Simulation summary

1. Ba<sub>2</sub>SiS<sub>4</sub> (Ama2): DFT-PBEsol (remark: without LO-TO splitting) highest zone-center phonon frequency 514 cm-1
2. LiIrTe2 (R-3m): r2SCAN+D3(BJ) (remark: without LO-TO splitting) highest zone-center phonon frequency 204 cm-1
3. CGe<sub>8</sub>Si<sub>3</sub> (P3m1): GFN1-xTB (tight binding) (remark: without LO-TO splitting) highest zone-center phonon frequency 518 cm-1
4. Ba<sub>2</sub>LaAuO<sub>6</sub> (Fm-3m): DFT-PBEsol (remark: without LO-TO splitting) highest zone-center phonon frequency 699 cm-1
5. Au<sub>7</sub>Sn (Fm-3m): HSE12 (remark: without LO-TO splitting) highest zone-center phonon frequency 139 cm-1
6. IrSnS (P2<sub>1</sub>/c): SevenNet-0+D3(BJ) (machine-learned potential) (remark: without LO-TO splitting) highest zone-center phonon frequency 346 cm-1
7. TiMo<sub>2</sub>Si<sub>2</sub>C<sub>5</sub> (P3m1): DFT-HSE06 (remark: without LO-TO splitting) highest zone-center phonon frequency 812 cm-1
8. Te (P3<sub>1</sub>21): vdW-DF3-opt1 (remark: doubtful: it relaxed to a cell whose proportions differ from the given one's by over 8%; without LO-TO splitting) highest zone-center phonon frequency 125 cm-1; vs observed: highest zone-centre phonon 142 cm⁻¹ (Raman)
9. LiHgBr<sub>3</sub> (C2/m): HSE06+D3(BJ) (remark: without LO-TO splitting) highest zone-center phonon frequency 292 cm-1
10. NaTaF<sub>6</sub> (Fm-3m): DFT-PBEsol (remark: without LO-TO splitting) highest zone-center phonon frequency 696 cm-1
11. RaMg<sub>2</sub>SeS<sub>2</sub> (Immm): DFT-r2SCAN (remark: without LO-TO splitting) highest zone-center phonon frequency 306 cm-1
12. zinc-blende GaN (F-43m), +1.2% biaxial strain in the (110) plane: DFT-r2SCAN (remark: without LO-TO splitting) highest zone-center phonon frequency 537 cm-1; vs observed: unstrained GaN (F-43m): highest zone-centre phonon 552 cm⁻¹
13. Ga3AlP2Bi2 (Amm2): PET-OMat-S (machine-learned potential) (remark: without LO-TO splitting) highest zone-center phonon frequency 369 cm-1
14. In3AlSbAs3 (Pmm2): DFT-HSE06 (remark: without LO-TO splitting) highest zone-center phonon frequency 332 cm-1
15. ScTi2N3 (P-3m1): DFT-HSE06 (remark: without LO-TO splitting) highest zone-center phonon frequency 588 cm-1
16. SrS3 (Aea2), on the lattice of BaS3: DFT-r2SCAN (remark: without LO-TO splitting) highest zone-center phonon frequency 471 cm-1